(11-20) trigonal GeSiCSn surface (space group P3m1), t_film = 3.7 Å by AM05 -> computed lowest direct bandgap 0.774 eV
triclinic Si6CN7 (space group P1), near configuration by PW91 (remark: doubtful: it includes the strain energy of another functional's geometry) -> binding energy Eb of the defect pair (negative for attraction) -0.253 eV
rhombohedral InGaAl2O6 (space group R32) by PBE (remark: doubtful) -> harmonic average of the effective mass of holes over crystal directions 2.843 mₑ
(11-20) rhombohedral NaBiSeTe surface (space group R3m), t_film = 4.4 Å by HSE06 -> electron affinity 2.93 eV
1T-TaS2, nanosheet, 1 ML by r2SCAN+D3(BJ) -> work function Φ 5.11 eV; vs expt.: TaS2 (P-3m1): work function 5.2 eV
Ge4Te3S, nanosheet by PBEsol -> computed band gap 0.91 eV
rhombohedral In2S3 (space group R-3m), nanosheet, 1 ML by HSE06 -> ionization potential (IP) 7.49 eV
cubic Ta6SnSb (space group Pm-3) by PBEsol -> ΔH_mix relative to Ta3Sb (Pm-3n) and Ta3Sn (Pm-3n) -4.465 meV atom⁻¹
monoclinic BaSrCuO3 (space group C2/m) by MACE-MPA-0 (machine-learned potential) -> volume 16.2 Å³ per atom
rhombohedral Mg2SSe (space group R-3m) by PBEsol -> effective mass of electrons 0.31 mₑ
rhombohedral FePd (space group R-3m), Ni_{Pd} center, 1/16 substitution by PBE -> a 2.703 Å, unit-cell edge length c 13.02 Å, average distance from the dopant site to its 12 nearest neighbors 2.647 Å, per-atom volume change ΔV/V0 -1.090 %
cubic InTe (space group Fm-3m), Cl_{Te} center, 1/16 substitution by PBE -> a 6.298 Å, average distance from the dopant site to its 6 nearest neighbors 3.179 Å, per-atom volume change ΔV/V0 0.509 %
cubic C (space group Fd-3m) by PBEsol -> a 3.553 Å; vs expt.: a = 3.57 Å (diamond)
Li2AgCd, (100) film, about 11 Å thick ({110} on the underlying cubic axes), with Mg for the outermost Ag by PBEsol -> work function Φ 3.74 eV
trigonal TiPtSe4 (space group P-3m1), Rh_{Pt} center, 1/6 substitution by GFN1-xTB (tight binding) (remark: doubtful: it relaxed to a cell whose proportions differ from the given one's by over 8%) -> D(E) averaged from about 0.4 eV below to about 0.4 eV above EF 0.885 states/eV per atom
CdHgSeTe (space group P3m1), (11-20) surface, 9.1 Å film by r2SCAN -> computed lowest direct bandgap 1.307 eV
(001) cubic Sr surface (space group Fm-3m), t_film = 9.0 Å by r2SCAN+D3(BJ) (remark: doubtful: it includes the strain energy of another functional's geometry) -> surface energy 0.40 J/m²
wurtzite InN (space group P63mc), Pb substituting for In, 1 in 18 by rev-vdW-DF2 -> computed highest occupied to lowest unoccupied eigenvalue gap 0.000 eV
3C-GeC, P_{C} center, 1/16 substitution by PBE (remark: doubtful) -> total magnetization of the cell 0.110 μB, maximum site-projected spin moment 0.003 μB
(001) Nb surface, t_film = 11.6 Å by optB86b-vdW -> computed band gap 0.00 eV; vs expt.: bulk Nb (Im-3m): band gap 0 eV (a metal, no gap)
rhombohedral Mg2AuCu3 (space group R-3m), biaxially strained by -0.75% in the (0001) plane ({111} in cubic notation) by PBE -> a 4.961 Å, unit-cell edge length c 13.14 Å
(110) cubic NbC surface (space group F-43m), t_film = 13.7 Å by PBE -> surface energy 1.93 J/m²; vs expt.: NbC (Fm-3m): mean surface energy 2.35 J/m²
(0001) trigonal SnO2 surface (space group P3221), t_film = 8.5 Å by PET-OMat-S+D3(BJ) (machine-learned potential) -> surface energy 0.78 J/m²
(001) monoclinic TiW surface (space group P21/m), t_film = 20.5 Å by EAM (force field) -> surface energy 1.61 J/m²
trigonal InAlPSb (space group P3m1) by PBEsol -> D(E) averaged from about 0.4 eV below to about 0.4 eV above EF 0.128 states/eV per atom
trigonal Li2ZnSi3 (space group P3m1) by SevenNet-l3i5 (machine-learned potential) -> volume 15.6 Å³ per atom
TaNb3P4 (space group C2) by PET-MAD-S 1.6+D3(BJ) (machine-learned potential) -> G_VRH 101.1 GPa, VRH-averaged elastic modulus E 253.9 GPa, highest zone-center phonon frequency of the computed cell 385.4 cm-1, ΔH_mix relative to NbP (I41md) and TaP (I41md) -0.705 meV atom⁻¹
(11-20) trigonal Li5Al4 surface (space group P-3m1), t_film = 8.9 Å by PBE -> mean NN distance 2.705 Å, vertical distance between the film's topmost and bottommost nuclei 7.423 Å, shortest interatomic contact 2.638 Å
rhombohedral B6As (space group R-3m), C_{B} center (next to 6 B), 1/24 substitution by PBE+D3(BJ) (remark: doubtful: it includes the strain energy of another functional's geometry) -> substitution energy 3.01 eV
MoWSe4, nanosheet by GFN1-xTB (tight binding) -> computed widest DOS gap near the Fermi level EF 1.641 eV, computed highest occupied to lowest unoccupied eigenvalue gap 1.641 eV
tetragonal Mn2CoNi (space group P4/mmm) by MACE-MPA-0 (machine-learned potential) -> volume 12.3 Å³ per atom
orthorhombic WMoTe4 (space group Pmn21), nanosheet, N = 2 layers by r2SCAN+D3(BJ) -> energy of cleavage 0.43 J/m²